DFT results

Within r²SCAN, YAP (yttrium monoaluminate) is found to have a longest distance from Y to its first shell of neighbours of 2.582 Å. Within HSE06, tetragonal Sn₃Ge₂Pb (I4̄m2) (remark: without LO-TO splitting) is found to have a highest zone-center phonon frequency of 221 cm⁻¹. trigonal potassium lanthanum lead fluoride KLaPbF₆ (P3) was studied in PBEsol, where its mean electron effective mass equals 1.77 electron masses. BaSrNi2O6 (Fm-3m) was studied in PBEsol+DMFT, where its largest lasting moment of a d shell in the paramagnet equals 0.109 μB, its largest instantaneous moment of a d shell equals 1.235 μB and its mass enhancement of the quasiparticles equals 1.186. NbCoSi (F-43m) (+1.5% uniaxial strain along [111]) was studied in r²SCAN (remark: without LO-TO splitting), where its highest zone-center phonon frequency equals 335 cm⁻¹. Within PBEsol, orthorhombic scandium bismuth telluride Sc₄Bi₃Te (Cmmm) is found to have an elastic Debye temperature of 245.3 K. BaPbF6 (R-3m) was studied in DD-r2SCANH, where its theoretical band gap equals 7.95 eV. Within HSE06, rhombohedral silver bromide AgBr₃ (R3̄m) is found to have a theoretical band gap of 1.54 eV. monoclinic magnesium zinc mercury oxide MgZn₄HgO₆ (C2) was studied in HSE06, where its volume equals 10.5 Å³ per atom. monoclinic ordered Ga₀.₄Al₀.₆As (C2) was studied in PET-OMAD-S (machine-learned potential), where its elastic Debye temperature equals 339.8 K. orthorhombic ordered In₀.₅Al₀.₅P₀.₅Sb₀.₅ (Pmm2) ((001) in-plane biaxial strain of -3%) was studied in SevenNet-l3i5+D3(BJ) (machine-learned potential), where its energy relative to the unstrained cell equals 12.47 meV/atom and its mean in-plane stress, positive in tension equals -2.466 GPa. Within LDA, orthorhombic ordered TiW₀.₅Mo₀.₅SSe₃ (Pmm2) ((010) in-plane biaxial strain of +1%) is found to have a density of states within about 0.4 eV of the Fermi level of 0.595 states/eV per atom. orthorhombic Pd₄ScHfMg₂Sr₂ (C222) was studied in PBEsol, where its elastic Debye temperature equals 224.8 K. Within HSE06, orthorhombic Ta₂HfCN₂ (Immm) (remark: doubtful: it includes the strain energy of another functional's geometry) is found to have a formation energy of -1.14 eV per atom. tetragonal SiPtO₄ (I4₁md) was studied in DSH, where its theoretical smallest direct gap equals 4.117 eV. Within PET-OMAD-S (machine-learned potential), SiC (P3m1) (-3% uniaxial strain along [11-20]) is found to have a volume of 10.1 Å³ per atom. In the lab, unstrained SiC (27-layer polytype, R3m) shows a volume of 10.34 Å³/atom (diffraction). monoclinic VZn₄PN₆ (Cm) was studied in HSE06, where its mean distance from the V site to its 4 nearest neighbours equals 1.807 Å. Within r²SCAN, orthorhombic intermetallic Pd₉AlIn₂ (Immm) ((001) in-plane biaxial strain of +2.4%) is found to have a volume of 15.7 Å³ per atom. cubic titanium gallium oxide Ti₆Ga₂O (Fm3̄m) was studied in MS1 (remark: doubtful: the gap is so narrow that the bands may be crossed or inverted), where its theoretical band gap equals 0.12 eV. Within LDA, 3R-tantalum disulphide (-3% axial strain along [0001] at fixed cross-section) is found to have a density of states within about 0.2 eV of the Fermi level of 0.756 states/eV per atom, a mean Fermi velocity of 2.925 10⁵ m/s, an energy relative to the unstrained cell of 3.513 meV/atom and a uniaxial stress, positive in tension of -2.137 GPa. Within rev-vdW-DF2, kesterite Cu2ZnGeS4 (I-4) is found to have a formation energy of -0.60 eV per atom. Within PET-OMAD-S+D3(BJ) (machine-learned potential), tetragonal ordered Mg₀.₂₅Cd₀.₂₅Hg₀.₅Se (I4̄2m) (uniaxial strain ∥ [100]: -0.8%) (remark: without LO-TO splitting) is found to have a highest zone-center phonon frequency of 290 cm⁻¹. Within r2SCANh, rhombohedral ordered Cs₀.₅RbNa₁.₅As (R3̄m) is found to have a volume of 38.0 Å³ per atom. K2PbSe2O8 (R-3m) was studied in PBEsol, where its formation energy equals -1.27 eV per atom.